At the LAK level, In2Ga3AlAs6 in P-4m2, No. 115 shows a calculated minimum direct band gap of 1.101 eV.
At the DFT-HSE06 level, chalcopyrite LiInSe2 in I-42d shows a calculated minimum direct band gap of 2.593 eV. When LiInSe2 (Pna21) is measured, the band gap is 2.85 eV.
At the DFT-HSE06 level, ZnHfF6 in R-3, No. 148 (keeping the ZnTiF6 lattice) shows a calculated minimum direct band gap of 9.224 eV.
According to DFT-PBEsol, LaGe2NbO8 in I-4 has a calculated minimum direct band gap of 2.844 eV.
According to GLLB-SC, 4H-ZnS in P63mc, No. 186 (uniaxial [11-20] strain of +2.4%, laterally clamped) has a calculated minimum direct band gap of 3.513 eV. Measurements on unstrained ZnS (4H, P63mc) find a band gap of 3.85 eV.
According to DFT (LDA), monoclinic Ga2S3 in Cc (-0.5% uniaxial strain along [010]) has a calculated minimum direct band gap of 1.544 eV. When unstrained Ga2S3 (Cc) is measured, the band gap is 3.2 eV.
According to r2SCAN+D4, AgAlO2 in I-42d, No. 122 has a calculated minimum direct band gap of 1.397 eV.
According to mBJ, AuAlS2 in R-3m, No. 166 (ε_biax = +2% in the (0001) plane, all other strains zero) has a calculated minimum direct band gap of 2.748 eV.
At the DFT (LDA) level, LiInTe2 in P-3m1, No. 164 (under uniaxial strain of +1.5% in the [11-20] direction) (remark: doubtful: the gap is so narrow that the bands may be crossed or inverted) shows a calculated minimum direct band gap of 0.897 eV. In experiments on unstrained LiInTe2 (tetragonal, I-42d), the band gap is 1.5 eV (direct).
According to DFT-r2SCAN, Be3ZnSe4 in P-43m, No. 215 has a calculated minimum direct band gap of 3.169 eV.
At the DFT-HSE06 level, Si6GeC5 in P31m, No. 157 ([1-100], [0001] shear strain component = +3%) shows a calculated minimum direct band gap of 2.203 eV, a strain energy of 4.177 meV per atom and a tangential stress of 3.810 GPa.
At the GW (G0W0 from PBE) level, CuPN2 in I-42d shows a calculated minimum direct band gap of 2.843 eV.
At the DFT-PBEsol level, Cs4Li4Te3Se in I4mm, No. 107 shows a calculated minimum direct band gap of 2.283 eV.
At the DFT-HSE06 level, GaAl2As3 in P3m1, No. 156 shows a calculated minimum direct band gap of 1.989 eV.
According to DFT-HSE06, Ba2TiSnO6 in Amm2 has a calculated minimum direct band gap of 4.310 eV.
According to B1WC, LiInAs in P-3m1, No. 164 (keeping the LiInP lattice) has a calculated minimum direct band gap of 1.303 eV.
According to DFT-HSE06, Ga4AlP2Sb3 in R3m, No. 160 (keeping the Ga4AlP2As3 lattice) has a calculated minimum direct band gap of 0.488 eV.
According to r2SCANh, MgHg3S2Te2 in Amm2, No. 38 has a calculated minimum direct band gap of 0.582 eV.
According to DFT-HSE06, Ga2AlAs3 in P3m1, No. 156 (at 4 GPa) has a calculated minimum direct band gap of 2.037 eV.
At the DD-r2SCANH level, Te2SeSO8 in Cm, No. 8 (biaxially strained by +3% in the (010) plane) shows a calculated minimum direct band gap of 5.434 eV.
At the DFT-PBEsol level, CdZn3O4 in R3m, No. 160 (remark: doubtful: the gap is so narrow that the bands may be crossed or inverted) shows a calculated minimum direct band gap of 0.087 eV. As measured, CdZn3O4 (alloy, P63mc) has a band gap of 2.46 eV (film, near-band-edge luminescence).
According to DFT-HSE06, BeCdO2 in Pmn21 has a calculated minimum direct band gap of 2.800 eV.
At the DFT-HSE06 level, SnPtS4 in Imma, No. 74 (keeping the SnPtSe4 lattice) shows a calculated minimum direct band gap of 2.026 eV.
According to DFT-HSE06, Ga2AlBN4 in P-42m, No. 111 has a calculated minimum direct band gap of 4.282 eV.